Computed values

Calculations on Y2TeS2 (Immm, orthorhombic) with r2SCAN and r2SCAN+rVV10 yield an ε_∞ of 6.15, an ionic permittivity of 7.09, a RI of 2.48, a refractive index anisotropy (Δn) of 0.302, a R (below E_g) of 0.181 and an electronic polarisability of 22.5 Å³ per formula unit.
With r2SCAN+U and HSE06, we obtain for monoclinic CeNbO4 an ε_∞ of 4.33, an ionic permittivity of 23.4, a RI of 2.08, a refractive index anisotropy (Δn) of 0.111, a R (below E_g) of 0.123 and an electronic polarisability of 10.3 Å³ per formula unit. Experiment gives it an electronic permittivity of 4.38 (polycrystal, oscillator fit to infrared reflectivity).
With DFT-HSE06, we obtain for La6FeSn2S14 (P3) an ε_∞ of 6.28, a RI of 2.51, a refractive index anisotropy (Δn) of 0.001, a R (below E_g) of 0.185 and an electronic polarisability of 85.3 Å³ per formula unit.
With DFT-HSE06, we obtain for K2NaGaP2 (Ibam, orthorhombic) an ε_∞ of 5.64, a RI of 2.37, a refractive index anisotropy (Δn) of 0.348, a R (below E_g) of 0.166 and an electronic polarisability of 21.7 Å³ per formula unit.